Compound & Space group & Case & Theory & Result & experiment \\
\hline
Cs2LiVO4 & Cmc21, no. 36 & - & r2SCAN meta-GGA & computed band gap 4.41 eV & optical gap 3.7 eV (at an unstated temperature, by diffuse reflectance, on a polycrystalline sample) \\
Sc2TeSe & P-6m2 & - & phonons alone in PBEsol, at 300 K & electron MFP at 300 K 4.8 nm & - \\
Be4WO7 & F-43m, no. 216 & - & HSE06 hybrid DFT & average volume per atom 9.1 Å^3/atom & - \\
CsCrI3 (cesium chromium triiodide) & C2/c, no. 15 & - & HSE06 hybrid DFT & computed band gap 2.22 eV & - \\
YbAg & Pm-3m, no. 221 & - & DFT (PBE) & average volume per atom 24.6 Å^3/atom & volume 24.89 Å³/atom (diffraction) \\
CdAs2 (cadmium diarsenide) & Pna21, no. 33 & - & HSE06+D3 & average volume per atom 26.2 Å^3/atom & - \\
Pb2ThO4 & I4/mmm, no. 139 & - & DD-r2SCANH with spin-orbit coupling & computed band gap 3.19 eV & - \\
K2HgO2 & I4/mmm, no. 139 & - & r2SCAN meta-GGA & ε∞ 2.98; lowest optical phonon frequency at Γ 81 1/cm; highest zone-centre phonon wavenumber with the longitudinal-optical (LO) correction 696 1/cm & - \\
C54 TiSi2 & Fddd & - & r2SCAN meta-GGA & transport spin polarization (negative if minority spins dominate) 0.0 % & - \\
SiNCl & Pmmn & - & r2SCAN+D4 & net spin moment 0.00 Bohr magnetons per atom & - \\
normal spinel magnesium aluminate & - & - & r2SCAN meta-GGA & ε∞ 2.90; lowest optical phonon frequency at Γ 266 1/cm; highest zone-centre phonon wavenumber with the longitudinal-optical (LO) correction 855 1/cm & electronic permittivity 2.95 (square of refractive index, labelled sodium D line) \\
RbB2F7 & P-1, no. 2 & - & r2SCAN+rVV10 & calculated density 3.02 g/cc; energy relative to competing phases 2 meV atom⁻¹; cohesive energy per atom 5.14 eV/atom & - \\
D019 MoCo3 & - & - & r2SCAN meta-GGA & average volume per atom 11.5 Å^3/atom & volume 11.69 Å³/atom (diffraction) \\
Hf6Cu8Be15 & Fm-3m, no. 225 & - & r2SCAN meta-GGA & red-green coordinate a* minus yellow-blue coordinate b* -5 & - \\
Hg2AuSbF6 & P-31m, no. 162 & - & r2SCAN+rVV10 & formation energy from the elements -1.80 eV/atom & - \\
WCoB & Pnma, no. 62 & compare: mixture & RPBE & Eg (RPBE) 0.00 eV & - \\
TiReSi4 & Cmmm, no. 65 & - & r2SCAN meta-GGA & net spin moment 0.00 Bohr magnetons per atom & - \\
Ti3CrNiH5 & Imm2, no. 44 & - & r2SCAN meta-GGA & largest local moment 2.40 μ_B; magnetization 0.00 T; spin polarization ratio at the Fermi energy (absolute value) 0.0 %; min(E_non-FM) − EFM -50 meV per magnetic atom & - \\
AgAuBr4 & I4/mcm, no. 140 & - & HSE06 hybrid DFT & computed band gap 1.38 eV & - \\
TlPb2Nb3O10 & C2/m, no. 12 & - & r2SCAN meta-GGA & formation energy from the elements -2.36 eV/atom & - \\
CoF2 & Fm-3m & - & HSE06 hybrid DFT & computed minimum vertical gap between the valence and conduction bands 5.76 eV; calculated density 5.17 g/cc & CoF2 (P42/mnm): density 4.46 g/cm³ (298 K) \\
LiTiNSe & Pmmn & - & r2SCAN+rVV10 & average volume per atom 14.3 Å^3/atom & - \\
BaMg2F6 & P4/mmm & - & r2SCAN+rVV10 & formation energy from the elements -3.96 eV/atom & - \\
γ-tellurium dioxide & P212121, no. 19 & - & r2SCAN meta-GGA & formation energy from the elements -1.06 eV/atom & TeO2 (P41212): formation enthalpy -323.42 kJ/mol (298 K) \\